Simulation summary

mBJ predicts that tetragonal hafnia has a theoretical bandgap of 6.32 eV. In the lab, HfO2 (phase not stated) shows a band gap of 5.6 eV (approximate, gate dielectric).
DFT-PBE predicts that MgCdTe2 (space group R3m) (biaxial ε_∥ = -3%, (0001) plane) has a theoretical bandgap of 1.38 eV.
DFT-r2SCAN predicts that InAlSb2 (space group P-4m2) has a theoretical bandgap of 0.93 eV.
DFT-PBE predicts that FeNiB2 (space group Pmc21) (sheared by +2.25% between the [001] and [010] axes) has a theoretical bandgap of 0.00 eV.
DFT-PBEsol predicts that IrPdNi2Si2Ge2 (space group Pm) (+0.75% biaxial strain in the (001) plane) has a theoretical bandgap of 0.00 eV.
AM05 gives BiI (bismuth monoiodide) (space group F-43m) a theoretical bandgap of 0.00 eV. Experimentally, BiI (C2/m) has a band gap of 0.14 eV (ARPES on cleaved).
HSE06@PBE gives Ruddlesden-Popper strontium orthostannate (space group I4/mmm) (biaxial ε_∥ = -1%, (001) plane) a theoretical bandgap of 4.61 eV. As measured, unstrained Sr2SnO4 (Cmce) has an optical gap of 4.6 eV (roughly, at an unstated temperature, by optical absorption).
DFT-PBEsol predicts that AgCoAl (space group I4mm) (biaxial ε_∥ = +1.5%, (001) plane) has a theoretical bandgap of 0.00 eV.
B3LYP gives Ba2SnTiO6 (space group Amm2) a theoretical bandgap of 3.69 eV.
PBE0@PBE gives GeSi2O6 (space group C2) (ε = -3% along [100], all other strain components zero) a theoretical bandgap of 7.16 eV.
DFT-PBEsol predicts that ScGa3O6 (space group Cm) has a theoretical bandgap of 2.70 eV.
MS2 gives Pt4SiGe3 (space group Pm) a theoretical bandgap of 0.00 eV.
PBE0@PBE gives Ba2BiTaO6 (space group R-3) (-1% uniaxial strain along [0001]) a theoretical bandgap of 4.32 eV. In the lab, Ba2BiTaO6 (R-3) shows a band gap of 3.2 eV (film, 40 nm, optical absorption).
HSEsol gives InAgOTe (space group P3m1) (at the lattice parameters of YAgOTe) a theoretical bandgap of 0.00 eV.
DFT-HSE06 gives Li3PS4 (lithium thiophosphate) (space group I-42m) a theoretical bandgap of 3.98 eV.
DFT-PBE predicts that CO2 (carbon dioxide) (space group Fd-3m) has a theoretical bandgap of 3.75 eV.
rev-vdW-DF2 gives In2SbBr (space group P-6m2) a theoretical bandgap of 0.00 eV.
PBE+D4 gives alpha-silicon nitride a theoretical bandgap of 4.66 eV. When it is measured, the optical gap is 5.6 eV (powder, diffuse reflectance edge).
DFT-PBEsol gives LiInTi2O6 (space group R3) a theoretical bandgap of 3.35 eV.
DFT-HSE06 predicts that Sb2TeSe (space group P3m1) has a theoretical bandgap of 0.22 eV.
DFT-PBE predicts that Hf3PtSi4 (space group Pm) has a theoretical bandgap of 0.00 eV.
DFT-PBEsol predicts that Sr2ZrSnO6 (space group P4/mmm) (P = 9 GPa) has a theoretical bandgap of 2.91 eV.
HSE06@PBE predicts that WMoTe4 (space group Cm) (P = 2 GPa) has a theoretical bandgap of 0.91 eV.
DFT-PBEsol predicts that Nb2O5 (space group Pbam) has a theoretical bandgap of 2.55 eV. In experiments on Nb2O5 (orthorhombic, Pbam), the band gap is 3.5 eV.
r²SCAN+rVV10 predicts that BiIn3Se2Te4 (space group R3m) has a theoretical bandgap of 0.00 eV.
PBE0 predicts that wurtzite aluminum antimonide has a theoretical bandgap of 2.22 eV. When AlSb (F-43m) is measured, the band gap is 1.6 eV (300 K).
HSEsol predicts that YbMg2Sb2 (space group P-3m1) (remark: 4f levels left out) has a theoretical bandgap of 1.13 eV.
HSE06@PBE predicts that MgZn5O6 (space group P31m) (biaxial ε_∥ = -1.5%, (0001) plane) has a theoretical bandgap of 2.86 eV.
DFT-HSE06 gives thortveitite-type cadmium pyrovanadate (biaxial ε_∥ = -3.6%, (001) plane) a theoretical bandgap of 3.86 eV.
GW (G0W0 from PBE) gives cubic calcium zirconate (space group Pm-3m) (P = 1.5 GPa) a theoretical bandgap of 5.12 eV.
DFT-PBEsol gives SnGeO4 (space group Cmmm) (sheared by +0.75% between the [010] and [001] axes) a theoretical bandgap of 0.30 eV.
DFT-PBEsol predicts that BaPbHf2S6 (space group P4/mmm) has a theoretical bandgap of 0.57 eV.